HSE predicts that monoclinic Gd2Si2O7 (C2/m) (+1.5% (100) biaxial strain) has a mean atomic volume of 13.7 Å³ per atom. Measurements on unstrained Gd2Si2O7 (P-1) find a volume of 12.29 Å³/atom (diffraction).

optB88-vdW predicts that orthorhombic Ba2TiOS3 (Immm) has a hole conductivity effective mass (directional harmonic mean) of 0.594 m₀.

r²SCAN gives rhombohedral Ra2LaSbO6 (R-3) (-0.75% uniaxial deformation along [11-20]) a mean atomic volume of 16.6 Å³ per atom.

HSE gives tetragonal Ca-Ti-Pt-Sn compound CaTiPt2Sn (I-4m2) a lowest optical phonon frequency at Γ (imaginary shown as negative) of 74.80 cm⁻¹.

HSE gives monoclinic Cd4MgZnSe5Te (Cm) (-2% (001) biaxial strain) a longest center-to-vertex distance in the Se coordination polyhedron of 2.686 Å and a lattice strain perpendicular to the (001) planes of 2.151 %.

HLE16 predicts that LiSr4B3N6 (Im-3m) has a mean clamped-ion dielectric constant of 3.543, a polarization-averaged long-wavelength refractive index of 1.882 and an optical birefringence (extraordinary minus ordinary) of 0.000.

HSEsol predicts that monoclinic SrN2 (strontium nitride) (C2/c) has a lowest optical phonon frequency at Γ (imaginary shown as negative) of 117.8 cm⁻¹.

HSE predicts that monoclinic TlInSe2O6F2 (Pm) (remark: doubtful: the cell and its end members may not have kept one structure) has an enthalpy of mixing ΔH_mix from the P21/m end members InSeO3F and TlSeO3F of 6.539 meV/atom.

LAK gives rhombohedral BaSbO3 (R-3) an electron effective mass of 0.31 m₀.

WC gives tetragonal Au4O3 (gold oxide) (I4_1/amd) (remark: doubtful: it includes the strain energy of another functional's geometry) a ΔE_f of 0.12 eV per atom.

r²SCAN gives orthorhombic W2C (tungsten carbide) (Pnnm) a density of states within about 0.2 eV of the Fermi energy of 0.483 states/eV per atom, a Drude plasma energy ħω_p averaged over directions of 6.386 eV and a ρ_0λ averaged over transport directions of 7.987 10⁻¹⁶ Ω m².

GGA-PBEsol gives VAgGa (P4/nmm) a C33 of 179.4 GPa, a C44 of 71.64 GPa, a Drude plasma energy ħω_p averaged over directions of 4.440 eV, a Drude plasma frequency for light polarized in the basal plane of 5.325 eV, a ħω_p,c of 1.557 eV and a ρ_0λ averaged over transport directions of 13.58 10⁻¹⁶ Ω m².

WC predicts that AlB2-type ZrB2 (P6/mmm) has a density of states within about 0.2 eV of the Fermi energy of 0.109 states/eV per atom.

BEEF-vdW predicts that D022 TaNi3 (remark: without LO-TO splitting) has a highest phonon wavenumber at q = 0 (without LO–TO splitting) of 243 cm⁻¹.

OFR2 predicts that Nb3Ir (Pm-3n) has a ΔE_f of -0.45 eV per atom.

SevenNet-l3i5 (machine-learned potential) gives RhCu2In (P4/mmm) a ΔE_f of -0.12 eV per atom.

r²SCAN predicts that tetragonal Nb-V-W compound NbVW2 (P4/mmm) (remark: without LO-TO splitting) has a highest phonon wavenumber at q = 0 (without LO–TO splitting) of 320 cm⁻¹.

OFR2 gives LaTiPt2Zn (I-4m2) a density of states within about 0.2 eV of the Fermi energy of 1.051 states/eV per atom.

r²SCAN predicts that PdAg3N (Pm-3m) has a ΔE_f of 0.48 eV per atom.

GGA-PBEsol predicts that Ta4N2PAs (P-6m2) (on the lattice of V4N2PAs) has a density of states within about 0.2 eV of the Fermi energy of 0.446 states/eV per atom.

GGA-PBEsol predicts that monoclinic YInGe2O7 (C2) (-2% (001) biaxial strain) has a strain energy of 5.952 meV/atom and a mean in-plane stress (negative in compression) of -3.593 GPa.

r²SCAN predicts that Rb2MgSiS4 (I-42m) (remark: without LO-TO splitting) has a highest phonon wavenumber at q = 0 (without LO–TO splitting) of 509 cm⁻¹.

mTASK predicts that monoclinic CaCd2C3N6 (C2/m) has a hole conductivity effective mass (directional harmonic mean) of 1.335 m₀.

r2SCAN+D4 gives monoclinic InAl2GaAsBi3 (Pm) a mean atomic volume of 30.7 Å³ per atom.

GGA-PBEsol gives MoCu2 (Fd-3m) (on the lattice of MoNi2) a bulk resistivity at room temperature of 18.0 μΩ cm.

rVV10 predicts that monoclinic TlHgFCl2 (P2_1/m) has a hole conductivity effective mass (directional harmonic mean) of 1.442 m₀.

rMS-RPBEl predicts that w-AlN (-1.6% (11-20) biaxial strain) has a strain energy of 6.999 meV/atom and a mean in-plane stress (negative in compression) of -6.311 GPa.

LDA predicts that hexagonal Mg3ZnO4 (magnesium zinc oxide) (P-6m2) has a calculated band gap of 2.50 eV.

MACE-MPA-0 (machine-learned potential) gives rhombohedral Hg4SSeTe2 (R3m) a C44 of 12.54 GPa, an isotropic Poisson ratio (VRH) of 0.333, a polycrystalline P-wave velocity of 2.802 km/s, a v_t (polycrystal) of 1.402 km/s and a Debye temperature from elastic constants of 145.9 K.

GGA-PBEsol gives cubic Zr4O (zirconium oxide) (Pm-3m) a ΔE_f of -1.18 eV per atom.

r²SCAN gives orthorhombic V-Cr-Pt compound VCrPt4 (Pmmm) (remark: doubtful) a lattice constant a of 2.770 Å, a unit cell dimension b of 3.768 Å, a c of 8.397 Å, a D_calc of 16.73 g/cm3, an average distance from each atom to its closest neighbor of 2.696 Å and a shortest Pt–neighbor distance in the first coordination shell of 2.681 Å.

PET-OMAD-S (machine-learned potential) gives tetragonal Sn5S4Se (I4/mmm) a shear modulus (VRH average) of 22.75 GPa, a Young's modulus E in the Hill approximation of 60.19 GPa, a C11 of 90.09 GPa, a C12 of 67.93 GPa, a C13 of 12.97 GPa and a C33 of 141.3 GPa.